Calculated properties

When Ag1 B1 Ge1 S4 (I-4) is calculated with MS0, the enthalpy of formation is -0.35 eV/atom.
We ran MS2 on Ta (tantalum metal) (Fd-3m) and found that its D(E) averaged from about 0.2 eV below to about 0.2 eV above E_F is 1.101 states/eV per atom.
We ran PBEsol on the Ti-Nb-Cd compound TiNb2Cd (P42/mmc) and found that its calculated VBM–CBM gap is 0.00 eV.
When BaCu2S2 (barium copper sulfide) (I4/mmm) (+3.6% shear deformation between [001] and [100]) is calculated with PBE0, the calculated VBM–CBM gap is 1.54 eV. Measurements on unstrained BaCu2S2 (α, Pnma) find a band gap of 2.3 eV.
We ran PBEsol on GeH2 (germylene) (Pnma) and found that its volume is 10.8 Å³/atom.
We ran GFN1-xTB (tight binding) on gamma-Ti3O5 (C2/c) and found that its volume is 9.5 Å³/atom. Experiment gives it a volume of 10.68 Å³/atom (300 K, diffraction).
When the Nb-Cr-Zn compound Nb3Cr8Zn (P3m1) is calculated with PET-OMat-S (machine-learned potential), the enthalpy of formation is 0.04 eV/atom.
When Al3MoRu2 (P4/mmm) is calculated with SevenNet-0 (machine-learned potential), the volume is 14.2 Å³/atom.